Calculated properties

Task: estimate the CAM-B3LYP result for substitutional gold on the magnesium site (Au_Mg) in trirutile-type MgBi2O6 (1 of 4 replaced) (remark: doubtful: the moment doesn't fit the electron count, so bands are partly filled on this k-mesh).
Answer: theoretical widest gap near the Fermi level 0.882 eV, theoretical gap between filled and empty levels 0.000 eV, net spin moment of the cell 1.25 μB and largest spin moment on one atom 0.608 μB
In the lab, undoped MgBi2O6 (P42/mnm) shows an optical gap of 1.61 eV (diffuse reflectance).

Q: What does HSE give for NaBiHf2O6 in Imm2?
A: The theoretical widest gap near the Fermi level is 4.179 eV and the theoretical gap between filled and empty levels is 4.179 eV.

Q: What does r²SCAN give for neutral zinc on the cadmium site (Zn_Cd) (next to 3 S and 1 Se) in Cd5ZnS4Se2 in Pmm2 (cell size N_atoms = 24)?
A: The theoretical widest gap near the Fermi level is 1.346 eV and the theoretical gap between filled and empty levels is 1.346 eV.

Q: What does r2SCAN0 give for substitutional manganese on the zinc site (Mn_Zn) (6-fold site) in Zn2Mo3O8 in P6_3mc (1 of 4 replaced) (remark: doubtful: this method may have relaxed the cell to another structure than the given one)?
A: The theoretical widest gap near the Fermi level is 2.586 eV and the theoretical gap between filled and empty levels is 2.586 eV.
In experiments on undoped Zn2Mo3O8 (P63mc), the band gap is 1.9 eV.

Q: What does r2SCAN+D3(BJ) give for a neutral oxygen interstitial (O_i) in Sn3PtS4Se4 in Pm (cell size N_atoms = 24)?
A: The theoretical widest gap near the Fermi level is 0.849 eV and the theoretical gap between filled and empty levels is 0.849 eV.

Q: What does HSE give for substitutional bismuth on the indium site (Bi_In) in indium disilicate (In2Si2O7) in Fd-3m (1 of 8 replaced)?
A: The theoretical widest gap near the Fermi level is 3.413 eV and the theoretical gap between filled and empty levels is 3.413 eV.

Q: What does HSE give for RbCN4HO in P-1?
A: The theoretical widest gap near the Fermi level is 5.224 eV and the theoretical gap between filled and empty levels is 5.224 eV.

Task: estimate the OFR2 result for substitutional arsenic on the phosphorus site (As_P) (8-fold site) in K2P3 in Fmmm (doped with 3.33% arsenic).
Answer: theoretical widest gap near the Fermi level 0.814 eV and theoretical gap between filled and empty levels 0.814 eV

Task: estimate the r²SCAN result for substitutional sulfur on the fluorine site (S_F) (next to 1 Sn) in Rb2PbSnF6 in R3 (1 of 24 replaced) (remark: doubtful: a missing or small moment may come from starting with too little spin, or none).
Answer: theoretical widest gap near the Fermi level 1.560 eV and theoretical gap between filled and empty levels 0.000 eV

Task: estimate the GGA-PBEsol result for neutral lithium on the silicon site (Li_Si) in LiScNiSi in F-43m (cell size N_atoms = 32).
Answer: theoretical widest gap near the Fermi level 0.445 eV and theoretical gap between filled and empty levels 0.000 eV

Q: What does HSE give for substitutional phosphorus on the sulfur site (P_S) (site 2 of 5) in a sheet of ZrSn4S10 (1 of 20 replaced)?
A: The theoretical widest gap near the Fermi level is 1.014 eV, the theoretical gap between filled and empty levels is 1.014 eV, the net spin moment of the cell is 1 μB and the largest spin moment on one atom is 0.499 μB.

Q: What does TASK give for Y3Sc4AlN8 in P2?
A: The theoretical widest gap near the Fermi level is 1.059 eV and the theoretical gap between filled and empty levels is 1.059 eV.

Task: estimate the r2SCAN+rVV10 result for FeNbO4 in C2/m (remark: not the ground state).
Answer: theoretical widest gap near the Fermi level 1.061 eV and theoretical gap between filled and empty levels 1.061 eV
Measurements on FeNbO4 (alloy, Pbcn) find a band gap of 2.08 eV (photoelectrochemical spectral response).

Q: What does DD-PBE0 give for Pb3SnSeTe3 in Pmm2?
A: The theoretical widest gap near the Fermi level is 0.451 eV and the theoretical gap between filled and empty levels is 0.451 eV.

Task: estimate the r2SCAN+rVV10 result for MgAl4O7 in C2/c.
Answer: theoretical widest gap near the Fermi level 5.071 eV and theoretical gap between filled and empty levels 5.071 eV

Q: What does r2SCAN0 give for As substituting for Si in ZrSiO4 in I41/amd (1 in 6) (remark: doubtful: the run may have ended in a false, metastable or unconverged electronic or spin state)?
A: The theoretical widest gap near the Fermi level is 3.851 eV, the theoretical gap between filled and empty levels is 0.000 eV, the net spin moment of the cell is 0.500 μB and the largest spin moment on one atom is 0.102 μB.
As measured, undoped ZrSiO4 (I41/amd) has a band gap of 7.1 eV (estimate from synchrotron-excited luminescence spectra).

Task: estimate the TPSSh result for neutral phosphorus on the aluminum site (P_Al) (site 3 of 3) in ordered In0.25Al0.75P0.5As0.5 in P1 (cell size N_atoms = 32).
Answer: theoretical widest gap near the Fermi level 0.840 eV and theoretical gap between filled and empty levels 0.840 eV

Task: estimate the GGA-PBEsol result for substitutional carbon on the oxygen site (C_O) (site 1 of 4) in magnesium orthosilicate (Mg2SiO4) in Cmc2_1 (1 of 24 replaced).
Answer: theoretical widest gap near the Fermi level 2.947 eV and theoretical gap between filled and empty levels 1.143 eV
Measurements on undoped Mg2SiO4 (forsterite, Pnma) find a band gap of 7.8 eV.

Task: estimate the r²SCAN result for substitutional selenium on the oxygen site (Se_O) (3-fold site) in BaSi4O9 in P-6c2 (1 of 18 replaced).
Answer: theoretical widest gap near the Fermi level 4.045 eV and theoretical gap between filled and empty levels 4.045 eV

Q: What does HLE16 give for substitutional sulfur on the oxygen site (S_O) (2-fold site) in UPbO4 in Pbcm (doped with 6.25% sulfur)?
A: The theoretical widest gap near the Fermi level is 0.983 eV and the theoretical gap between filled and empty levels is 0.983 eV.

Task: estimate the WC result for Ga2AlBP4 in P3m1.
Answer: theoretical widest gap near the Fermi level 0.669 eV and theoretical gap between filled and empty levels 0.669 eV

Task: estimate the HSE result for a neutral As vacancy in a sheet of Sb2AsS2 (30-atom cell).
Answer: theoretical widest gap near the Fermi level 0.771 eV and theoretical gap between filled and empty levels 0.000 eV

Q: What does HLE17 give for substitutional sulfur on the phosphorus site (S_P) (next to 1 Al and 3 In) in In2Al5P2As5 in R3m (doped with 25% sulfur)?
A: The theoretical widest gap near the Fermi level is 0.249 eV and the theoretical gap between filled and empty levels is 0.000 eV.

Task: estimate the HSE result for substitutional barium on the cesium site (Ba_Cs) in Cs2AgCuBr6 in I4/mmm (doped with 25% barium) (remark: doubtful).
Answer: theoretical widest gap near the Fermi level 2.293 eV, net spin moment of the cell 0.499 μB and largest spin moment on one atom 0.053 μB